Computed values

AgCr2BiF8 in I422 was studied in PBEsol+U, where its largest single-site spin moment (m_max) equals 3.784 μB. Within r2SCAN+rVV10, Mn5SSe3Te in R3m (remark: not the ground state) is found to have a largest single-site spin moment (m_max) of 4.562 μB. MgVO3 in Cmcm was studied in r2SCAN+D3(BJ)-ATM, where its largest single-site spin moment (m_max) equals 0.788 μB. Within HISS, VO2At in Cmcm is found to have a largest single-site spin moment (m_max) of 0.860 μB. A-type gadolinium oxide (+1.12% [1-100]/[0001] shear strain) was studied in PBEsol, where its largest single-site spin moment (m_max) equals 6.839 μB, its strain energy per atom equals 0.427 meV atom⁻¹ and its τ equals 0.884 GPa. MnSiO3 in R-3 was studied in OFR2, where its largest single-site spin moment (m_max) equals 4.411 μB. Within HSE06, Gd3ZrO in P-4m2 is found to have a largest single-site spin moment (m_max) of 7.146 μB. nickel tungstate (NiWO4) in P2/c was studied in LDA (remark: not the ground state), where its largest single-site spin moment (m_max) equals 1.475 μB. Measurements on it find an ordered moment of 2.25 μB (single crystal, for Ni, single-crystal neutron diffraction). orthorhombic CuGeO3 in Pmma was studied in PBEsol+SOC (remark: not the ground state), where its largest single-site spin moment (m_max) equals 0.596 μB and its magnitude of the largest atomic orbital magnetic moment equals 0.056 μB. Within BEEF-vdW, Mg3CoMn6O16 in P3m1 (remark: not the ground state) is found to have a largest single-site spin moment (m_max) of 2.808 μB and a mixing energy relative to Mg2Mn3O8 and Co2Mn3O8 in the P63mc structure of -3.520 meV atom⁻¹. gadolinium pyrosilicate (Gd2Si2O7) in C2/m was studied in DD-r2SCANH, where its largest single-site spin moment (m_max) equals 6.954 μB. Within LDA, vanadium disulfide (VS2) in P6_3/mmc is found to have a largest single-site spin moment (m_max) of 0.000 μB. Within r2SCAN+rVV10, MgMn2O3 in Immm (remark: not the ground state) is found to have a largest single-site spin moment (m_max) of 4.385 μB. Within r2SCAN, CdRhF6 in R-3 is found to have a largest single-site spin moment (m_max) of 0.645 μB. Within PBEsol, V3GaO8 in Cm (-3.6% uniaxial strain along [010]) is found to have a largest single-site spin moment (m_max) of 0.854 μB, a strain energy per atom of 9.988 meV atom⁻¹ and a longitudinal stress in uniaxial tension (+) or compression (−) of -6.363 GPa. K2VMnF6 in Fm-3m was studied in LAK, where its largest single-site spin moment (m_max) equals 4.593 μB. Within r2SCAN, K2CoF2Br2 in C2/m is found to have a largest single-site spin moment (m_max) of 2.558 μB. Within r2SCAN+rVV10, Ge2NiF6 in P-3 is found to have a largest single-site spin moment (m_max) of 1.764 μB. copper metasilicate (CuSiO3) in Pmma (+3% [010] uniaxial strain, lateral dimensions fixed) was studied in PBEsol+SOC (remark: not the ground state), where its largest single-site spin moment (m_max) equals 0.634 μB and its magnitude of the largest atomic orbital magnetic moment equals 0.066 μB. rhombohedral bismuth ferrite was studied in r2SCAN, where its largest single-site spin moment (m_max) equals 3.881 μB. Experimentally, it has an ordered moment of 3.9 μB (for Fe, give or take 0.2, including the spin that spreads onto neighbouring oxygen, at 5 K, by inelastic neutron scattering, on a single crystal). Ni2GeO4 in Fd-3m (at 8 GPa) was studied in r2SCAN+rVV10, where its largest single-site spin moment (m_max) equals 1.667 μB. Measurements on Ni2GeO4 (spinel, Fd-3m) at ambient pressure find an ordered moment of 2.2 μB (for Ni, neutron diffraction). Within r2SCAN, MoVTe4 in P-6m2 (-4.5% [1-100] uniaxial strain, lateral dimensions fixed) is found to have a largest single-site spin moment (m_max) of 1.164 μB. AgMnO2 in C2/m was studied in SCAN (remark: not the ground state), where its largest single-site spin moment (m_max) equals 3.696 μB. K2MnCl4Br2 in I4/mmm (-1.2% (001) biaxial strain) was studied in r2SCAN+rVV10, where its largest single-site spin moment (m_max) equals 3.118 μB.